Al$_{3}$P$_{2}$As (#44), (010) facet, film thickness 17.6 Å
functional: DFT-PBEsol
calculated electronic band gap: 0.87 eV

MoCrC2 (P-3m1)
functional: DFT-PBEsol
Debye temperature Θ$_{D}$ from the average sound velocity: 881.4 K

CuO (P42/mmc), (101) surface, 10.3 Å film
functional: PW91
workfunction: 5.56 eV
experimental value: CuO (C2/c): work function 5.34 eV (photoemission)

zinc-blende AlSb, (110) facet, film thickness 8.8 Å
functional: RPBE
ionisation energy: 4.81 eV
experimental value: ionisation energy 5.22 eV ((110) face)

monoclinic Ag$_{2}$Te, $\mathrm{Pb_{Ag}}$ defect (8-fold site), 6.25% Pb substitution
functional: r2SCAN+rVV10
calculated highest occupied to lowest unoccupied eigenvalue gap: 0.000 eV

alpha-Co
functional: DFT (LDA)
mean density of states in a window of roughly ±0.2 eV centred on E$_{F}$: 0.889 states/eV per atom
spin polarization near E$_{F}$: -66.16 %
highest spin moment of any atom: 1.654 Bohr magnetons
experimental value: ordered moment 1.71 μB (powder, for Co)

alpha-PbO
functional: r2SCAN+rVV10
calculated smallest valence-to-conduction band gap at the same k-point: 2.511 eV
experimental value: smallest direct gap 2.84 eV (300 K, optical absorption)

SnSiC$_{2}$ (#156), neutral $\mathrm{C_{Si}}$ defect (site 3 of 3), relative to the pure elements, supercell of 36 atoms
functional: SevenNet-0 (machine-learned potential)
E$_{form}$: 4.83 eV

marcasite-type CuSe$_{2}$, $\mathrm{Ag_{Cu}}$ defect, 1 in every 8 substituted
functional: DFT-PBEsol
ΔE$_{sub}$: 0.30 eV

fluorite CaF$_{2}$, $\mathrm{O_{F}}$ defect, 1 in every 16 substituted
functional: SevenNet-l3i5 (machine-learned potential)
ΔE$_{sub}$: 4.35 eV

Pd$_{2}$KO$_{3}$ (#166), neutral $\mathrm{Vac_{K}}$ defect, periodic cell with 24 atoms
functional: DFT-PBEsol
remark: doubtful: the moment doesn't fit the electron count, so bands are partly filled on this k-mesh
total spin magnetic moment of the cell: 0.500 Bohr magnetons
highest spin moment of any atom: 0.058 Bohr magnetons

Y2In2Sc4AlGa3N12 (C2)
functional: B3LYP
remark: doubtful: it includes the strain energy of another functional's geometry
enthalpy of mixing ΔH$_{mix}$ from the C2 end members YInSc$_{2}$Al$_{2}$N$_{6}$ and YInSc$_{2}$Ga$_{2}$N$_{6}$: -5.188 meV/atom

TaTiGe$_{2}$Si$_{2}$ (#5), (100) facet, film thickness 6.4 Å
functional: DFT-r2SCAN
surface formation energy: 1.82 J/m^2

Ti2SiGe (Pmmm)
functional: DFT-PBE
mean density of states in a window of roughly ±0.4 eV centred on E$_{F}$: 0.656 states/eV per atom

MgScGaO4 (R3m), (11-20) surface, 8.2 Å film
functional: RPBE
ionisation energy: 5.40 eV

AlInO$_{3}$ (#155)
functional: DFT (LDA)
elastic modulus C$_{13}$: 132.8 GPa
elastic modulus C$_{33}$: 308.7 GPa
elastic modulus C$_{44}$: 89.15 GPa
Poisson's ratio ν$_{H}$ in the Hill approximation: 0.307